Simulation summary

r2SCAN predicts that Mg2Os2P in P4/mbm has an atomic volume of 16.1 Å^3/atom.
MACE-MPA-0 (machine-learned potential) predicts that rhombohedral RbCeS2 in #166 has an atomic volume of 30.0 Å^3/atom. In experiments on RbCeS2 (R-3m), the volume is 29.77 Å³/atom (293 K, diffraction).
PBEsol gives trigonal Ga5AlN6 in #156 an atomic volume of 11.2 Å^3/atom.
PET-MAD-S 1.6+D3(BJ) (machine-learned potential) gives trigonal Na2PdC2 in #164 (-2.4% uniaxial strain along [0001]) an atomic volume of 17.1 Å^3/atom.